{"compound": "Magnéli phase Ti5O9", "method": "HSE06 hybrid DFT", "atomic volume [Å3/atom]": 10.6, "experiment": "volume = 10.61 Å³/atom (diffraction)"}
{"compound": "ZnRu3Zr8", "space_group": "P4/mmm", "method": "r2SCAN meta-GGA", "atomic volume [Å3/atom]": 19.4}
{"compound": "AlFe2Dy", "space_group": "P-3m1", "method": "r2SCAN meta-GGA", "atomic volume [Å3/atom]": 16.7}
{"compound": "ScZnRbTe3", "space_group": "Cmcm", "method": "r2SCAN+rVV10", "atomic volume [Å3/atom]": 31.7}
{"compound": "CdNa2Cl4", "space_group": "Pbam", "method": "r2SCAN meta-GGA", "atomic volume [Å3/atom]": 23.6}
{"compound": "MnLaN2", "space_group": "Pmmn", "method": "r2SCAN meta-GGA", "atomic volume [Å3/atom]": 13.5}
{"compound": "ferberite (WFeO4)", "method": "r2SCAN+U", "atomic volume [Å3/atom]": 11.3, "experiment": "volume = 11.31 Å³/atom (diffraction)"}
{"compound": "In7Te", "space_group": "Fm-3m", "method": "vdW-DF-cx", "atomic volume [Å3/atom]": 27.1}
{"compound": "WHgO4", "space_group": "C2/c", "method": "r2SCAN+U", "atomic volume [Å3/atom]": 13.7, "experiment": "volume = 13.47 Å³/atom (295 K, diffraction)"}
{"compound": "K2CuC2O6", "space_group": "Fdd2", "method": "r2SCAN+U", "atomic volume [Å3/atom]": 14.0, "experiment": "volume = 14.11 Å³/atom (diffraction)"}
{"compound": "Cu6La2P5", "space_group": "I4/mmm", "method": "r2SCAN meta-GGA", "atomic volume [Å3/atom]": 16.3}
{"compound": "Ta2ZrC3", "space_group": "P-3m1", "method": "r2SCAN meta-GGA", "atomic volume [Å3/atom]": 11.7}
{"compound": "B20 RuGe", "space_group": "P213", "method": "GGA-PBEsol", "atomic volume [Å3/atom]": 14.1}
{"compound": "Bi2K2O5", "space_group": "Ima2", "method": "r2SCAN+rVV10", "atomic volume [Å3/atom]": 16.9}
{"compound": "Al4CaSrO8", "space_group": "Imm2", "method": "r2SCAN meta-GGA", "atomic volume [Å3/atom]": 12.7}
{"compound": "C16 NiZr2", "space_group": "I4/mcm", "method": "r2SCAN meta-GGA", "atomic volume [Å3/atom]": 18.3, "experiment": "volume = 18.32 Å³/atom (diffraction)"}
{"compound": "CoO2", "space_group": "I4/m", "method": "r2SCAN meta-GGA", "atomic volume [Å3/atom]": 10.3, "experiment": "CoO2 (Cm): volume = 10.12 Å³/atom (diffraction)"}
{"compound": "Ga2GeO5", "space_group": "P-1", "method": "r2SCAN+rVV10", "atomic volume [Å3/atom]": 10.4}
{"compound": "Ca2Ta2O7", "space_group": "Fd-3m", "method": "r2SCAN meta-GGA", "atomic volume [Å3/atom]": 12.9, "experiment": "volume = 12.67 Å³/atom (diffraction)"}
{"compound": "Au3NiSc4", "space_group": "P4/mmm", "method": "r2SCAN meta-GGA", "atomic volume [Å3/atom]": 18.4}
{"compound": "monoclinic NbLaO4", "method": "r2SCAN meta-GGA", "atomic volume [Å3/atom]": 14.0, "experiment": "volume = 13.85 Å³/atom (diffraction)"}
{"compound": "L10 FeNi", "space_group": "P4/mmm", "method": "r2SCAN meta-GGA", "atomic volume [Å3/atom]": 11.1, "experiment": "volume = 11.49 Å³/atom (diffraction)"}
{"compound": "Al2Fe3Ge", "space_group": "P63/mmc", "method": "r2SCAN meta-GGA", "atomic volume [Å3/atom]": 13.1}
{"compound": "Br3Cl", "space_group": "Amm2", "method": "rev-vdW-DF2", "atomic volume [Å3/atom]": 29.9}